Computed values

Crystal	Space group	Method	Remark	Result	lab value
Cd2ZnTe3	Cc	HSEsol	-	theoretical bandgap 1.7 eV	-
strontium thioaluminate	Fddd, orthorhombic	r2SCANh	-	static dielectric constant κ 8	-
ZnTeO$_4$	P2$_1$/c, monoclinic	HSE06 hybrid DFT	-	theoretical minimum direct band gap 2.51 eV	-
PbAl$_4$O$_7$	C2/c, monoclinic	r2SCAN meta-GGA	-	net spin moment 0.0 Bohr magnetons per atom	-
Cs$_4$In$_2$S$_5$	P$\bar{1}$, triclinic	r2SCAN+rVV10	-	cell volume per atom 34 A^3/atom	-
ordered MgTe$_{0.75}$S$_{0.25}$	Pmm2, orthorhombic	r2SCAN+rVV10	without LO-TO splitting	maximum zone-center phonon frequency (no LO-TO splitting) 325 1/cm	-
Hf$_3$Cu$_4$Si$_4$(121) slab	Immm, orthorhombic	r2SCAN meta-GGA	-	surface energy per unit area 1.5 J/m2	-
alpha-manganese molybdate	-	r2SCAN+U+rVV10	without LO-TO splitting	maximum zone-center phonon frequency (no LO-TO splitting) 953 1/cm	highest zone-centre phonon = 944 cm⁻¹ (powder, Raman spectroscopy)
CaMgF$_4$	C2/c, monoclinic	the Bethe-Salpeter equation for an X-ray absorption spectrum (on r2SCAN's bands)	-	F K-edge XANES first-peak cross section (BSE) 1.33 Mb	-
dicobalt boride	I4/mcm, tetragonal	r2SCAN meta-GGA	-	cell volume per atom 9 A^3/atom	volume = 8.85 Å³/atom (diffraction)
Mg$_2$Cd$_2$Te$_3$Se	P$\bar{4}$m2, tetragonal	r2SCAN+rVV10	-	theoretical density 4.77 g/cm³; E$_{compound}$ − E$_{competing}$ phases 22 meV/atom; cohesive energy 2.92 eV per atom	-
Zr$_5$AlSb$_3$	P6$_3$/mcm, hexagonal	r2SCAN meta-GGA	-	theoretical density 7.37 g/cm³; E$_{compound}$ − E$_{competing}$ phases -11 meV/atom; cohesive energy 5.21 eV per atom; electronic DOS g(E$_F$) 0.46 per eV per atom	-